Calculated properties

Task: estimate the r2SCAN meta-GGA result for Mn5Co6Al in Cmmm.
Answer: bulk modulus B0 204 GPa

Q: What does r2SCAN meta-GGA give for the (103) surface of FeCo3Al2 in P4/mmm?
A: The specific surface energy is 2.45 J/m2.

Q: What does r²SCAN+U with independent particles and HSE06's gap, at long wavelengths give for wolframite-type magnesium tungsten oxide (gap: HSE06, wavelength: 589, thickness: 500)?
A: The static refractive index in the independent-particle approximation is 2.09 and the IPA birefringence Δn(0) in the static limit is 0.102.
Experiment gives it a refractive index of 2.2027 (at 633 nm, greatest principal value, prism coupler).

Q: What does r2SCAN meta-GGA give for SrCaPb6 in P4/mmm?
A: The elastic shear modulus is 20 GPa and the Young's modulus E is 52 GPa.

Q: What does r2SCAN meta-GGA give for Tm3Cu4Ge4 in Immm?
A: The volume is 16.9 Å3/atom.
When Tm3Cu4Ge4 (Immm) is measured, the volume is 17.05 Å³/atom (diffraction).

Task: estimate the r²SCAN+rVV10 result for KSnSb in P63mc.
Answer: volume 35.9 Å3/atom
Experiment gives it a volume of 35.89 Å³/atom (diffraction).

Task: estimate the DFT (PBEsol) result for the (210) surface of thorium monosilicide in Pnma.
Answer: specific surface energy 1.33 J/m2

Task: estimate the r2SCAN meta-GGA result for ScCoGa4 in Cmcm.
Answer: E_f -0.40 eV/atom

Q: What does r2SCAN meta-GGA give for B2 MgRh?
A: The E_f is -0.47 eV/atom.

Task: estimate the r2SCAN meta-GGA result for Tc3Ni in P63/mmc.
Answer: volume 13.2 Å3/atom

Q: What does r2SCAN meta-GGA give for Fe5B3 in I4/mcm?
A: The volumetric mass density is 7.22 g/cc, the energy above the convex hull of competing phases is 12 meV atom⁻¹, the cohesive energy per atom is 5.48 eV/atom and the electronic density of states at the Fermi level N(EF) is 0.46 per eV per atom.

Q: What does r2SCAN meta-GGA give for Ti2SnO6 in C2/m?
A: The elastic shear modulus is 79 GPa and the Young's modulus E is 207 GPa.

Task: estimate the r²SCAN+U result for Mg5VO6 in P2/m.
Answer: volumetric mass density 3.94 g/cc and energy above the convex hull of competing phases 4 meV atom⁻¹

Q: What does r2SCAN meta-GGA give for SrZn2P2 in P-3m1?
A: The magnetization M is 0.00 Bohr magnetons per atom.

Q: What does r2SCAN meta-GGA give for MgHfCu4 in F-43m?
A: The magnetization M is 0.00 Bohr magnetons per atom.

Task: estimate the r2SCAN meta-GGA result for Sr6BiO8 in Fm-3m.
Answer: volume 17.9 Å3/atom